First-principles data

Au2Ti in I4/mmm was studied in GGA-PBEsol, where its volume equals 16.4 Å³ per atom. Experiment gives Au2Ti (I4/mmm) a volume of 16.74 Å³/atom (diffraction).